Simulation summary

| Formula | Space group | System | Theory | Remark | Result | measured |
|---|---|---|---|---|---|---|
| Pb2ZrCaO6 | F-43m, no. 216 | - | r2SCAN meta-GGA | - | cell volume per atom 14.6 Å^3/atom | - |
| AgScS2O8 | C2/m, no. 12 | - | HSE06 hybrid DFT | - | calculated band gap 5.22 eV | - |
| Ga12Mo | Im-3, no. 204 | - | HSE06 hybrid DFT | - | calculated band gap 0.00 eV | - |
| ordered InAs0.375Sb0.625 | C222, no. 21 | -0.8% uniaxial deformation along [100] | PET-OMat-S (machine-learned potential) | - | strain energy 0.735 meV atom⁻¹; uniaxial stress (tension positive) -1.169 GPa | - |
| Cs3SbF6 | R3 | - | HSE06 hybrid DFT | doubtful | conduction-band effective mass 1.41 m₀ | - |
| Al3Ga5Te3Se5 | P3m1, no. 156 | - | GLLB-SC | - | hole effective mass (harmonic mean over directions) 0.294 m₀ | - |
| Nb5Ni | Cmmm | -1% uniaxial strain along [001] | r2SCAN meta-GGA | - | cell volume per atom 16.7 Å^3/atom | unstrained Nb5Ni (Fd-3m): volume 16.44 Å³/atom (diffraction) |
| Ta2W9Mo | P-3m1 | - | MS-PBEl | - | N(E) within ~0.4 eV of E_F 0.384 states/eV per atom | - |